C4H4Br2N2 (P-1): calculated and measured properties

Volume
- calculated, r2SCAN+D4: 13.46 Å³/atom
- calculated, r2SCAN+rVV10: 13.09 Å³/atom
- measured: 13.69 Å³/atom (174 K, diffraction)